Calculated properties

| Crystal | Space group | Case | experimental value | Functional | Calculated direct gap E_g,dir [eV] |
|---|---|---|---|---|---|
| γ-copper(I) bromide | F-43m | +0.8% axial strain in the [110] direction | unstrained CuBr (F-43m): optical gap = 2.96 eV (Z1) | DFT (PBEsol) | 0.427 |